Simulation summary

cubic V3Si | LDA | electronic DOS in a window of about ±0.2 eV centered on the Fermi energy: 1.563 states/eV per atom
NbSn2S6 in R-3 | HSE06+D3(BJ) | ΔEf: -0.73 eV atom⁻¹
B-V2O5 | PBEsol | volume: 10.1 Å3/atom [observed: V2O5 (Pmmn): volume 12.80 Å³/atom (292 K, diffraction)]
Na4Y2ScInS8 in C2/m, No. 12 | HSE06 | computed band gap: 2.21 eV
CrN in I4/mmm, -2% biaxial strain in the (110) plane | r2SCAN | computed band gap: 0.00 eV
intermetallic YbPt in Pm-3m, No. 221, (111)-plane biaxial strain: +2.4% | PBEsol | electronic DOS in a window of about ±0.2 eV centered on the Fermi energy: 0.250 states/eV per atom | average Fermi velocity: 3.005 10⁵ m/s | strain energy: 11.92 meV/atom | mean in-plane stress σ∥ (positive = tensile): 4.079 GPa
Sc4Se3Te3 in R-3m, No. 166, (0001)-plane biaxial strain: +0.75% | HSE06+D3 | εzz (z normal to the (0001) plane): -0.396 %
intermetallic MoAu4 in C2/m, No. 12, (010)-plane biaxial strain: -1% | PET-OMat-S (machine-learned potential) | volume: 17.4 Å3/atom